{"formula": "Mn₃Ga₄", "sg": "C2/m, no. 12", "xc": "r²SCAN", "bulk modulus [GPa]": 78}
{"formula": "SrTi3(BO3)4", "sg": "C2", "xc": "r2SCAN+U", "bulk modulus [GPa]": 157}
{"formula": "Ho2Au2Sn", "sg": "P42/mnm", "xc": "r²SCAN", "bulk modulus [GPa]": 90}
{"formula": "C₂₀H₃₀N₂O₆P₂", "sg": "P1̄, no. 2", "xc": "r2SCAN+rVV10", "bulk modulus [GPa]": 14}
{"formula": "ScPtGaAl", "sg": "C2/m, no. 12", "xc": "r²SCAN", "bulk modulus [GPa]": 127}
{"formula": "AgCd₂AlS₄", "sg": "I4̄2m, no. 121", "xc": "r²SCAN", "bulk modulus [GPa]": 64}
{"formula": "CrRu5", "sg": "Cm", "xc": "r²SCAN", "bulk modulus [GPa]": 281}
{"formula": "Pd₄Si", "sg": "P4/nbm, no. 125", "xc": "r²SCAN", "bulk modulus [GPa]": 171, "experiment": "Pd4Si (amorphous): bulk modulus 178.5 GPa"}
{"formula": "Y₂Ni₄InSi₃", "sg": "P4̄m2, no. 115", "xc": "r²SCAN", "bulk modulus [GPa]": 137}
{"formula": "Ca₃IrN₃", "sg": "P6₃/m, no. 176", "xc": "r²SCAN", "bulk modulus [GPa]": 92}
{"formula": "MgSe (magnesium selenide)", "sg": "Pmmn, no. 59", "xc": "r2SCAN+rVV10", "bulk modulus [GPa]": 32, "experiment": "MgSe (Fm-3m): bulk modulus 62.8 GPa (powder, energy-dispersive X-ray diffraction under pressure)"}
{"formula": "ScMg2Ag", "sg": "F-43m", "xc": "r²SCAN", "bulk modulus [GPa]": 61}
{"formula": "C₉H₁₁NO₆S", "sg": "P1̄, no. 2", "xc": "r2SCAN+rVV10", "bulk modulus [GPa]": 16}
{"formula": "YScMg₆", "sg": "P4/mmm, no. 123", "xc": "r²SCAN", "bulk modulus [GPa]": 43}
{"formula": "ScTiNb", "sg": "P4/nmm, no. 129", "xc": "r²SCAN", "bulk modulus [GPa]": 87}
{"formula": "HfNi₅P", "sg": "P4/mmm, no. 123", "xc": "r²SCAN", "bulk modulus [GPa]": 198}